AM05 gives Pt₃Hf₂ (space group I4/mmm) a volume per atom of 17.1 A^3/atom. DFT-PBEsol gives B20 rhenium monosilicide a volume per atom of 13.5 A^3/atom. When ReSi (P213) is measured, the volume is 13.61 Å³/atom (diffraction).